The (11-20) surface of CoCu3 [P-6m2] (7.5 Å film) was studied in AM05, where its work function equals 4.2 eV.
Within GAM, the point defect Co_{Ge} (site 1 of 2) in GeS2 (germanium disulfide) [Fdd2, no. 43] (site fraction 1/12) (remark: doubtful: it includes the strain energy of another functional's geometry) is found to have a substitution energy of 2.7 eV.
a (010)-oriented Mg2RaS3 surface [Immm, no. 71] (t_film = 5.2 Å) was studied in HSE06, where its ionisation energy equals 5.9 eV.
IrZr6Te2 [P31m, no. 157] was studied in r2SCAN+rVV10, where its mean density of states in a window of roughly ±0.4 eV centred on E_F equals 0.628 states/eV per atom.
Within optB88-vdW, a (100) thin film of Al3ZnBa (≈13 Å thick, Zn → Cd substitution at the outermost Zn sites) is found to have a computed band gap E_g of 0.0 eV.
Within HSE06, Cd substituting for Cu in PdCuSn4 [Fmmm] (1 in 4) (remark: doubtful) is found to have a substitution energy of 0.2 eV.
A neutral Ge-on-Rh antisite in CaRhGe2 [C2/m] (32-atom cell) was studied in r²SCAN, where its mean density of states in a window of roughly ±0.4 eV centred on E_F equals 0.383 states/eV per atom.
The neutral point defect Ga_{Sb} in Ga2In3P4Sb [P1, no. 1] (supercell size: 40 atoms, reference: pure elements) was studied in PBEsol, where its defect formation energy equals 1.3 eV.
The (100) surface of Mg2CdS2Se [Cmc21] (12.3 Å film) was studied in HSE06, where its ionisation energy equals 6.8 eV.
The point defect Ag_{In} (site 2 of 2) in indium vanadate-I (site fraction 1/4) was studied in HSE06, where its substitution energy equals 6.0 eV.
The neutral point defect Ti_{i} in Ti4P3 [I-43d, no. 220] (P-rich limit, 28-atom supercell) was studied in PBEsol, where its defect formation energy equals 6.4 eV.
Within r2SCAN+SOC, 1T-palladium ditelluride is found to have a mean density of states in a window of roughly ±0.4 eV centred on E_F of 0.482 states/eV per atom.
Within r2SCAN+SOC, the (110) surface of YScAgCu [P4mm] (4.8 Å film) is found to have a computed band gap E_g of 0.0 eV.
GaCo2Y2 [P4/mbm, no. 127] was studied in HSE06, where its mean density of states in a window of roughly ±0.4 eV centred on E_F equals 0.492 states/eV per atom, its spin polarization around the Fermi energy equals -17.33 % and its largest local spin magnetic moment μ_spin equals 1.628 Bohr magnetons.
Ta2Ti2C3 [C2/m, no. 12] was studied in PBEsol+DMFT, where its largest long-lived d-shell local moment in the paramagnetic state equals 0.077 Bohr magnetons, its largest equal-time local magnetic moment of any d shell equals 1.535 Bohr magnetons and its quasiparticle mass enhancement factor m*/m_b equals 1.066.
Within r²SCAN, the neutral point defect Zn_{Mg} (site 1 of 3) in ZnMg7 [P-6m2, no. 187] (Zn-rich limit, 48-atom supercell) is found to have a defect formation energy of 0.1 eV.
Within HSE06, Zn substituting for Ge in CaGeO3 perovskite [Pnma] (1 in 8) is found to have a computed largest energy gap near the Fermi level of 3.361 eV, a computed E_gap (HOMO-LUMO) of 0.440 eV, a total spin moment per cell of 2 Bohr magnetons and a largest local spin magnetic moment μ_spin of 0.229 Bohr magnetons.
a (110)-oriented SrHN surface [I4mm, no. 107] (t_film = 10.6 Å) was studied in r²SCAN, where its γ_surf equals 0.3 J/m².
P substituting for O (site 2 of 2) in NaZnSO4F [C2/c] (1 in 16) was studied in LDA, where its computed E_gap (HOMO-LUMO) equals 0.855 eV.
Within LDA, the neutral point defect V_{In} (site 3 of 4) in Ga2In2PAs3 [Pm, no. 6] (supercell size: 32 atoms, reference: pure elements) (remark: doubtful: it includes the strain energy of another functional's geometry) is found to have a defect formation energy of 3.4 eV.
The point defect Cr_{Ag} in delafossite silver indium oxide [R-3m, no. 166] (14.3% Cr-doped) was studied in HSE06 (remark: doubtful: the moment doesn't fit the electron count, so bands are partly filled on this k-mesh), where its computed largest energy gap near the Fermi level equals 0.490 eV, its computed E_gap (HOMO-LUMO) equals 0.000 eV, its total spin moment per cell equals 4.75 Bohr magnetons and its largest local spin magnetic moment μ_spin equals 3.976 Bohr magnetons. Measurements on undoped AgInO2 (3-layer polytype, R-3m) find a band gap of 2.1 eV (powder, diffuse reflectance).
a (010)-oriented CdCa2Sb2 surface [Pnma, no. 62] (t_film = 9.2 Å) was studied in HSE06 (remark: doubtful: it includes the strain energy of another functional's geometry), where its γ_surf equals 0.8 J/m².
Within HSE06, the point defect W_{Zr} in InMn4Zr [F-43m, no. 216] (site fraction 1/4) is found to have a mean density of states in a window of roughly ±0.4 eV centred on E_F of 0.322 states/eV per atom, a spin polarization around the Fermi energy of -33.74 %, a total spin moment per cell of 57.78 Bohr magnetons and a largest local spin magnetic moment μ_spin of 4.167 Bohr magnetons.
Within PBEsol+DMFT, Rh4Ni3Ge [I4/mmm] is found to have a largest long-lived d-shell local moment in the paramagnetic state of 0.254 Bohr magnetons, a largest equal-time local magnetic moment of any d shell of 1.233 Bohr magnetons and a quasiparticle mass enhancement factor m*/m_b of 1.481.